Computed values

Formula  Symmetry  Theory  Result  experiment
orthorhombic Cr2Fe3CoGa2C2  Fmmm  SevenNet-0 (machine-learned potential)  Voigt–Reuss–Hill shear modulus 60.40 GPa; Hill-averaged Young's modulus 163.4 GPa; highest Gamma-point phonon wavenumber of the calculated cell 619.1 1/cm; energy relative to the composition-weighted average of CrCo2GaC and CrFe2GaC in their P4/mmm forms -4.711 meV atom⁻¹; VRH Poisson's ratio 0.353; longitudinal wave velocity of the polycrystalline aggregate 5.974 km s⁻¹  -
tetragonal Sc3ZrAs2  P-4m2  PET-MAD-S 1.6 (machine-learned potential)  Voigt–Reuss–Hill shear modulus 45.52 GPa; Hill-averaged Young's modulus 115.5 GPa; elastic stiffness constant C11 118.4 GPa; elastic stiffness constant C12 64.28 GPa; elastic stiffness constant C13 48.30 GPa; elastic stiffness constant C33 199.3 GPa  -
HfMoB4  Immm  MACE-MPA-0 (machine-learned potential)  Voigt–Reuss–Hill shear modulus 199.7 GPa; Hill-averaged Young's modulus 479.3 GPa; VRH Poisson's ratio 0.200; longitudinal wave velocity of the polycrystalline aggregate 7.533 km s⁻¹; transverse wave speed c_T in a polycrystalline solid 4.613 km s⁻¹; elastic-constant Debye temperature T_D 719.3 K  -
cubic magnesium hexafluorotitanate  Fm-3m  PET-MAD-S 1.6 (machine-learned potential)  Voigt–Reuss–Hill shear modulus 43.83 GPa; Hill-averaged Young's modulus 111.4 GPa; elastic stiffness constant C11 208.1 GPa; elastic stiffness constant C12 17.81 GPa; elastic stiffness constant C44 24.52 GPa; VRH Poisson's ratio 0.271  -
MgCd3SSe3  R3m  PET-OMat-S (machine-learned potential)  Voigt–Reuss–Hill shear modulus 15.74 GPa; Hill-averaged Young's modulus 42.42 GPa; elastic stiffness constant C11 72.08 GPa; elastic stiffness constant C12 35.77 GPa; elastic stiffness constant C13 31.41 GPa; elastic stiffness constant C33 76.74 GPa  -
LuGaO3  R32  PET-MAD-S 1.6 (machine-learned potential)  Voigt–Reuss–Hill shear modulus 78.62 GPa; Hill-averaged Young's modulus 206.6 GPa; elastic stiffness constant C11 317.5 GPa; elastic stiffness constant C12 154.6 GPa; elastic stiffness constant C13 119.5 GPa; elastic stiffness constant C33 257.6 GPa  -
antifluorite Mg2Ge  Fm-3m  r2SCAN  Voigt–Reuss–Hill shear modulus 50.08 GPa; Hill-averaged Young's modulus 116.0 GPa; elastic stiffness constant C11 125.5 GPa; elastic stiffness constant C12 22.17 GPa; elastic stiffness constant C44 49.07 GPa; VRH Poisson's ratio 0.158  shear modulus = 46.9 GPa (single crystal, isotropic average of measured single-crystal elastic constants), C11 = 117.9 GPa (sound velocities), C12 = 23 GPa (single crystal, 298 K, adiabatic), C44 = 46.5 GPa
RbCO3  R-3c  SevenNet-l3i5 (machine-learned potential)  Voigt–Reuss–Hill shear modulus 5.53 GPa; Hill-averaged Young's modulus 15.05 GPa; elastic stiffness constant C11 26.83 GPa; elastic stiffness constant C12 13.64 GPa; elastic stiffness constant C13 14.81 GPa; elastic stiffness constant C33 21.52 GPa  -
hexagonal TaSi2C3  P63mc  MACE-MPA-0 (machine-learned potential)  Voigt–Reuss–Hill shear modulus 90.38 GPa; Hill-averaged Young's modulus 233.9 GPa; elastic stiffness constant C11 330.4 GPa; elastic stiffness constant C12 118.8 GPa; elastic stiffness constant C13 108.8 GPa; elastic stiffness constant C33 373.8 GPa  -
Lu2ZrInO  P4/mmm  MACE-MPA-0 (machine-learned potential)  Voigt–Reuss–Hill shear modulus 50.35 GPa; Hill-averaged Young's modulus 128.6 GPa; elastic stiffness constant C11 141.2 GPa; elastic stiffness constant C12 61.49 GPa; elastic stiffness constant C13 74.62 GPa; elastic stiffness constant C33 169.5 GPa  -
Mg2PtAuSb2  P-4m2  PET-OMAD-S (machine-learned potential)  Voigt–Reuss–Hill shear modulus 35.55 GPa; Hill-averaged Young's modulus 93.10 GPa; highest Gamma-point phonon wavenumber of the calculated cell 242.9 1/cm; energy relative to the composition-weighted average of MgPtSb and MgAuSb in their F-43m forms -16.31 meV atom⁻¹; VRH Poisson's ratio 0.309; longitudinal wave velocity of the polycrystalline aggregate 3.817 km s⁻¹  -
triclinic CuAgCd2Ga2Se6  P1  PET-MAD-S 1.6 (machine-learned potential)  Voigt–Reuss–Hill shear modulus 18.19 GPa; Hill-averaged Young's modulus 49.08 GPa; highest Gamma-point phonon wavenumber of the calculated cell 258.4 1/cm; energy relative to the composition-weighted average of AgCdGaSe3 and CuCdGaSe3 in their Cm forms 4.532 meV atom⁻¹; VRH Poisson's ratio 0.349; longitudinal wave velocity of the polycrystalline aggregate 3.755 km s⁻¹  -
monoclinic ordered Ba1.5Sr0.5Ag2S3  Cm  PET-OMAD-S (machine-learned potential)  Voigt–Reuss–Hill shear modulus 22.95 GPa; Hill-averaged Young's modulus 59.96 GPa; VRH Poisson's ratio 0.306; longitudinal wave velocity of the polycrystalline aggregate 3.856 km s⁻¹; transverse wave speed c_T in a polycrystalline solid 2.037 km s⁻¹; elastic-constant Debye temperature T_D 234.7 K  -
rhombohedral scandium aluminate  R-3  PBEsol  Voigt–Reuss–Hill shear modulus 100.2 GPa; Hill-averaged Young's modulus 259.1 GPa; elastic stiffness constant C11 367.1 GPa; elastic stiffness constant C12 171.5 GPa; elastic stiffness constant C13 122.3 GPa  ScAlO3 (perovskite, Pnma): shear modulus = 140 GPa (isotropic aggregate)
La2ScAlO6  R-3  PET-OMat-S (machine-learned potential)  Voigt–Reuss–Hill shear modulus 82.82 GPa; Hill-averaged Young's modulus 213.0 GPa; elastic stiffness constant C11 294.1 GPa; elastic stiffness constant C12 123.2 GPa; elastic stiffness constant C13 94.52 GPa; elastic stiffness constant C33 282.0 GPa  -
tetragonal BaMg2AgZn  I4mm  PET-OMat-S (machine-learned potential)  Voigt–Reuss–Hill shear modulus 12.09 GPa; Hill-averaged Young's modulus 32.41 GPa; elastic stiffness constant C11 40.74 GPa; elastic stiffness constant C12 29.46 GPa; elastic stiffness constant C13 28.97 GPa; elastic stiffness constant C33 48.21 GPa  -